DFT results

[r²SCAN linear response, Monte Carlo] Sr3Mn2O7 in I4/mmm: Néel temperature from linear-response theory = 124 K [observed: Néel temperature 160 K (n=2 Ruddlesden-Popper, neutron powder diffraction)]
[DFT (r2SCAN)] Rh2NbSb in I4/mmm, tetragonal: bulk modulus B = 210 GPa
[r²SCAN+rVV10] RbGeI3 in P2_12_12_1, orthorhombic: bulk modulus B = 13 GPa
[DFT (r2SCAN)] La2Au2In in P4/mbm: heat of formation = -0.90 eV per atom
[r²SCAN+rVV10] CoMnS2 in Pna2_1, orthorhombic: heat of formation = -0.78 eV per atom
[DFT (PBE)] CaNd2S2F4 in I4/mmm, tetragonal: bulk modulus B = 92 GPa
[DFT (PBE)] Sc6FeSb2 in P-62m, hexagonal: average volume per atom = 21.9 Å³ per atom [observed: volume 21.81 Å³/atom (diffraction)]
[PBEsol+DMFT at 600 K with a fixed double counting, paramagnetic] Ba3Mn4Rh2As6 in I4/mmm, tetragonal, double counting: fixed, kelvin: 600: paramagnetic DMFT band gap = 0.0 eV, largest screened local moment along one axis from paramagnetic DMFT = 3.7 Bohr magnetons, largest equal-time local moment along one axis in DMFT = 3.85 Bohr magnetons
[r²SCAN+U] NaLaNiRuO6 in Pc, monoclinic, element: Na: computed Eg of the Na-free host = 0.00 eV
[DFT (r2SCAN)] Ti3Fe3C in P4/mmm, tetragonal: heat of formation = -0.30 eV per atom
[DFT (r2SCAN)] Fe3Co in P4/mmm, tetragonal: average volume per atom = 11.5 Å³ per atom
[DFT (r2SCAN)] HfTiNi6 in P4/mmm, tetragonal: average volume per atom = 12.0 Å³ per atom
[DFT (PBE)] ZnF2 in I-42d, tetragonal: heat of formation = -2.20 eV per atom [observed: ZnF2 (P42/mnm): formation enthalpy -764.4 kJ/mol (298 K, fluorine bomb calorimetry)]
[DFT (PBE)] RbMgBi in P4/nmm, tetragonal: ρ = 4.77 g/cm³, atomization energy per atom = 2.08 eV per atom
[the learned potential PET-MAD, at its own relaxed structure and not DFT's] K2CuPd2O4 in Cm: volume V after geometry optimisation with a machine-learned force field = 13.52 Å³ per atom, E_f (MLIP energies, MLIP-relaxed geometries) = -0.929 eV per atom, machine-learned force field energy above the hull of competing phases at MLFF-optimised geometries = 75 meV atom⁻¹
[DFT (r2SCAN)] SrZn2 in P6/mmm, hexagonal: average volume per atom = 25.0 Å³ per atom [observed: SrZn2 (Imma): volume 24.28 Å³/atom (diffraction)]
[DFT (r2SCAN)] SrBr2 in P2_1/c, monoclinic: computed band gap = 5.24 eV
[DFT (PBE)] Li6Sn in R-3m, rhombohedral: average volume per atom = 18.7 Å³ per atom
[r²SCAN+rVV10] LiMnGeF7 in P3, trigonal: heat of formation = -2.88 eV per atom
[spin-polarised G0W0@HSE06] CuCr3O6 in R3, rhombohedral, start: HSE06: energy of the lowest unoccupied d state relative to the CBM (G0W0 on HSE06) = 0.00 eV
[r²SCAN+U] BaCrO2 in P4/mmm: average volume per atom = 15.6 Å³ per atom
[r²SCAN+rVV10] FeCrO2(OH)2 in P2_1/c, monoclinic: heat of formation = -1.71 eV per atom
[DFT (r2SCAN)] LiBa2MgAs2 in Ibam: ρ = 4.69 g/cm³, formation energy ΔEcp relative to the most competing phases = 74 meV atom⁻¹, atomization energy per atom = 3.23 eV per atom, Fermi-level density of states = 0.60 per eV per atom
[DFT (r2SCAN)] TiMn2Si6 in C222, orthorhombic: average volume per atom = 12.3 Å³ per atom